Calculated properties

## K2NbSbO6 [I4/mmm, tetragonal]
HSE06 hybrid DFT results
theoretical band gap E_g: 3.77 eV

## tin(II) iodide [Pnma, orthorhombic]
r2SCAN+rVV10 results
theoretical band gap E_g: 2.33 eV
observed: SnI2 (C2/m): optical gap 2.57 eV (the direct exciton band, at 13 K, by polarised reflectivity, on a single crystal)

## BaBr2Cl4 [C2/m, monoclinic]
r2SCAN meta-GGA results
theoretical band gap E_g: 1.76 eV

## ScTaS4 [P2/m, monoclinic]
r2SCAN+rVV10 results
theoretical band gap E_g: 0.31 eV

## CeSiO4 [I41/amd]
HSE06 hybrid DFT results
theoretical band gap E_g: 3.19 eV

## ZrMnCoNi [F-43m, cubic]
r2SCAN meta-GGA results
theoretical band gap E_g: 0.00 eV

## inverse spinel magnesium orthostannate [Imma, orthorhombic]
HSE06 hybrid DFT results
theoretical band gap E_g: 4.48 eV

## BeO [Pbca]
HSE06 hybrid DFT results
theoretical band gap E_g: 9.19 eV
observed: BeO (P63mc): band gap 10.6 eV

## KNbB2O6 [Cm, monoclinic]
HSE06 hybrid DFT results
theoretical band gap E_g: 5.06 eV

## RhSCl [F-43m, cubic]
GW (G0W0 from r2SCAN) results
theoretical band gap E_g: 2.05 eV

## molybdenum diselenide [P63/mmc, hexagonal]
HSE06+D3 results
theoretical band gap E_g: 1.22 eV
observed: band gap 1.08 eV (2H, 300 K, photocurrent spectroscopy)

## NaTl2BiF6 [Fm-3m, cubic]
HSE06 hybrid DFT results
theoretical band gap E_g: 4.99 eV

## Zn2InSi2As5 [C2221, orthorhombic]
HSE06 hybrid DFT results
theoretical band gap E_g: 1.71 eV

## ZrCoBN [P4/nmm, tetragonal]
r2SCAN meta-GGA results
theoretical band gap E_g: 0.00 eV

## Cs2TeSeS [Cm]
HSE06 hybrid DFT results
theoretical band gap E_g: 1.71 eV

## CdSiTeO6 [P312, trigonal]
an optimally tuned hybrid with spin-orbit coupling results
theoretical band gap E_g: 5.49 eV

## Pt2OsS6 [C2/m, monoclinic]
r2SCAN meta-GGA results
theoretical band gap E_g: 0.00 eV

## Cs2Li(OH)3 [P-62m, hexagonal]
r2SCAN meta-GGA results
theoretical band gap E_g: 4.08 eV

## HgScCl4 [P-1, triclinic]
r2SCAN+rVV10 results
theoretical band gap E_g: 2.95 eV

## Ge5Te4I2 [Cm]
HSE06 hybrid DFT results
theoretical band gap E_g: 1.01 eV

## antimony sulfochloride [Pnma, orthorhombic]
HSE06+D3 results
theoretical band gap E_g: 2.21 eV

## Ag11Sb5Si6Te22 [C2, monoclinic]
HSE06 hybrid DFT results
theoretical band gap E_g: 0.54 eV

## K3NaAu2As2 [C2/m, monoclinic]
HSE06 hybrid DFT results
theoretical band gap E_g: 1.34 eV

## Cs2ThCl6 [P-3m1, trigonal]
DD-r2SCANH with spin-orbit coupling results
theoretical band gap E_g: 8.13 eV

## LiAc3AlS7 [P63, hexagonal]
r2SCAN meta-GGA results
theoretical band gap E_g: 0.00 eV

## La2NiFeO6 [C2/m]
r2SCAN meta-GGA results
theoretical band gap E_g: 0.00 eV

## LaSBr [P21/c]
r2SCAN meta-GGA results
theoretical band gap E_g: 3.10 eV

## AlIBr4 [C2, monoclinic]
HSE06 hybrid DFT results
theoretical band gap E_g: 2.61 eV

## ZrRu3B [Pm-3m, cubic]
r2SCAN meta-GGA results
theoretical band gap E_g: 0.00 eV

## NaSr2SbS4 [Cm]
DD-r2SCANH with spin-orbit coupling results
theoretical band gap E_g: 2.49 eV

## MgZnTe2 [F-43m, cubic]
r2SCAN meta-GGA results
theoretical band gap E_g: 1.86 eV

## Ni2Cr2S5 [C2/m]
HSE06 hybrid DFT results
theoretical band gap E_g: 1.88 eV